Computed values

At the r2SCANh level, orthorhombic lead hafnate in Pbam shows an isotropic shear modulus of 80.5 GPa, an isotropic Young's modulus of 202 GPa, an isotropic Poisson's ratio of 0.253, an elastic constant C11 of 202 GPa, an elastic constant C12 of 86.7 GPa and an elastic constant C13 of 64.6 GPa.
At the rev-vdW-DF2 level, EuCdGeSe4 in Ama2 shows a lattice constant a of 10.661 Å, a lattice constant b of 10.506 Å and a lattice constant c of 6.713 Å. As measured, it has a = 10.752, b = 10.627, c = 6.674 Å (293 K, X-ray diffraction, on the paper's own axes).